DFT results

BaBAsO5 [P3121], neutral B self-interstitial, calculated in a cell of 24 atoms by r2SCAN -> calculated max. energy gap near EF 2.302 eV, calculated ε(lowest unoccupied) − ε(highest occupied) 1.238 eV
BTO [C2221], substitutional Gd on the Ba site (site 1 of 2), on 1 of 6 sublattice sites by r2SCANh -> calculated max. energy gap near EF 2.905 eV, calculated ε(lowest unoccupied) − ε(highest occupied) 0.000 eV; vs experiment: undoped BaTiO3 (perovskite, P4mm): band gap = 3.22 eV
MgZrNb2O8 [P2], substitutional vanadium on the Zr site, on 1 of 4 sublattice sites by HSE06 (remark: doubtful) -> calculated max. energy gap near EF 2.960 eV
SrNb2V2O11 [Cm], substitutional Ta on the vanadium site (site 1 of 2), on 1 of 4 sublattice sites by HSE06 -> calculated max. energy gap near EF 3.850 eV, calculated ε(lowest unoccupied) − ε(highest occupied) 3.850 eV; vs experiment: undoped SrNb2V2O11 (Cm): band gap = 2.01 eV (powder, UV-vis diffuse reflectance)